First-principles data

- CrP(100) slab in I4<sub>1</sub>md, #109, 7.5 Å film: DFT-r2SCAN (remark: doubtful) work function 4.67 eV
- Hf<sub>2</sub>MnO<sub>3</sub> in P-62c, #190: PBEsol+SOC density of states within about 0.4 eV of the Fermi level 0.300 states/eV per atom, largest spin moment on one atom 3.710 μB, largest orbital moment on one atom, in size 0.007 μB
- CaNbRh2 in P4/mmm, (110) surface, 11.1 Å film: rVV10 density of states within about 0.2 eV of the Fermi level 0.812 states/eV per atom
- CoPt3Cu3Ni in C2: DFT-PBEsol (remark: doubtful: it relaxed to a cell whose proportions differ from the given one's by over 8%) volume 12.6 Å³/atom
- TaMo3Se7Te in P3m1, Br substituting for Te, 1 in 4: rVV10 (remark: doubtful: the cells may differ in a second way, such as a distortion that only some of them made, so their differences needn't come from the stated change) density of states within about 0.4 eV of the Fermi level 0.291 states/eV per atom
- Y4AlSe2 in P21/m: DFT-PBEsol (remark: doubtful: it relaxed to a cell whose proportions differ from the given one's by over 8%) density of states within about 0.4 eV of the Fermi level 0.682 states/eV per atom
- Sr<sub>3</sub>Sn<sub>5</sub> in Cmcm, #63, indium atom occupying a tin lattice site (11-fold site), 1 in 20: DFT-r2SCAN substitution energy 0.08 eV
- SrAuAg(110) slab in Pnma, #62, 4.0 Å film: PET-OMat-S (machine-learned potential) surface energy 0.65 J/m2
- PtPd<sub>3</sub>Te<sub>8</sub> in P-3m1, #164, sulfur atom occupying a tellurium lattice site (site 4 of 4), 4.17% S: r2SCAN+SOC density of states within about 0.4 eV of the Fermi level 0.432 states/eV per atom
- Na<sub>2</sub>LiCoH<sub>6</sub> in Fm-3m, #225: DFT (LDA) calculated smallest direct gap 1.614 eV
- In<sub>5</sub>N<sub>3</sub>P<sub>2</sub> in R3m, #160, neutral phosphorus-site vacancy (site 1 of 2), 30-atom cell: r2SCAN+SOC density of states within about 0.4 eV of the Fermi level 0.128 states/eV per atom
- Mg7PbGe4 in Cm, far pair: DFT-HSE06 density of states within about 0.4 eV of the Fermi level 0.189 states/eV per atom
- TaW<sub>3</sub>S<sub>7</sub>Se in Pm, #6: TASK density of states within about 0.4 eV of the Fermi level 0.225 states/eV per atom
- Zr8CN7 in P4/mmm, neutral N vacancy (site 2 of 4), 32-atom cell: DFT-PBEsol density of states within about 0.4 eV of the Fermi level 0.333 states/eV per atom
- BaTiF6 in R-3m, (11-20) surface, 7.4 Å film: DFT-PBEsol ionization energy 9.22 eV
- ordered Cd<sub>0.25</sub>Zn<sub>0.75</sub>S<sub>0.75</sub>Se<sub>0.25</sub> in Pmm2, #25, neutral sulfur-site vacancy (site 2 of 3), 32-atom cell: DD-r2SCANH calculated widest gap near the Fermi level 2.993 eV, calculated gap between filled and empty levels 2.993 eV
- ordered Cd<sub>0.25</sub>Zn<sub>0.75</sub>O in Pm, #6, neutral zinc-site vacancy (site 1 of 6), 32-atom cell: SOGGA (remark: doubtful: the moment doesn't fit the electron count, so bands are partly filled on this k-mesh) net spin moment of the cell 1.75 μB, largest spin moment on one atom 0.338 μB
- LaCoNiP2 in I-4m2, (100) surface, 5.7 Å film: PET-OMat-S (machine-learned potential) surface energy 1.17 J/m2
- TiNbVSn(110) slab in F-43m, #216, 6.8 Å film: DFT-r2SCAN (remark: doubtful) surface energy 1.85 J/m2
- VPd<sub>2</sub>NiGe<sub>2</sub> in P-4m2, #115, neutral antisite palladium on the vanadium sublattice, 24-atom cell: DFT-r2SCAN mean outward shift of the defect site's first shell of neighbours 0.013 Å, largest shift of a host atom 0.059 Å
- PrRuSi in P4/nmm: BEEF-vdW density of states within about 0.4 eV of the Fermi level 1.610 states/eV per atom, spin polarisation near the Fermi level 61.63 %, largest spin moment on one atom 2.169 μB; vs measured: ordered moment 2.67 μB (for Pr, neutron diffraction)
- ordered ScRu<sub>2</sub>Ga<sub>0.5</sub>Al<sub>0.5</sub> in P4/mmm, #123, cadmium atom occupying a gallium lattice site, 1 in 4: DFT-HSE06 substitution energy 2.20 eV
- Co<sub>2</sub>FeIn in Immm, #71: DFT-r2SCAN net magnetic moment 1.38 μB/atom
- BaMgAgGe<sub>2</sub>(100) slab in I-4m2, #119, 4.5 Å film: DFT-r2SCAN mean distance to the nearest neighbour 2.729 Å, distance between the film's outermost nuclei 3.286 Å, shortest distance between two atoms 2.457 Å
- ordered Sn<sub>0.25</sub>Ge<sub>0.75</sub> in Cm, #8, bismuth atom occupying a germanium lattice site (site 10 of 12), 1 in 36: OFR2 density of states within about 0.4 eV of the Fermi level 0.127 states/eV per atom
- U2Co2In in P4/mbm: DFT-r2SCAN density of states within about 0.4 eV of the Fermi level 1.897 states/eV per atom
- Gd2CuS2Te2O14 in P-1: DD-RSH-CAM (remark: doubtful) calculated widest gap near the Fermi level 6.931 eV
- InAlTe3 in P21/c, (010) surface, 8.1 Å film: HSE12+SOC electron affinity 3.91 eV
- Zn<sub>3</sub>Ga<sub>2</sub>Si<sub>3</sub>N<sub>8</sub> in Cmm2, #35, antimony atom occupying a zinc lattice site (4-fold site), 1 in 6: DFT (LDA) (remark: doubtful) net spin moment of the cell 0.000 μB, largest spin moment on one atom 0.000 μB
- BiSO in I4/mmm, (100) surface, 5.9 Å film: DFT-r2SCAN work function 4.22 eV
- Ti<sub>2</sub>Sn(001) slab in I4/mmm, #139, 4.5 Å film: r2SCAN+SOC surface energy 2.50 J/m2
- PtPd<sub>3</sub>In<sub>4</sub> in R3, #146, neutral platinum-site vacancy, 32-atom cell: r2SCAN+SOC (remark: doubtful) density of states within about 0.4 eV of the Fermi level 0.293 states/eV per atom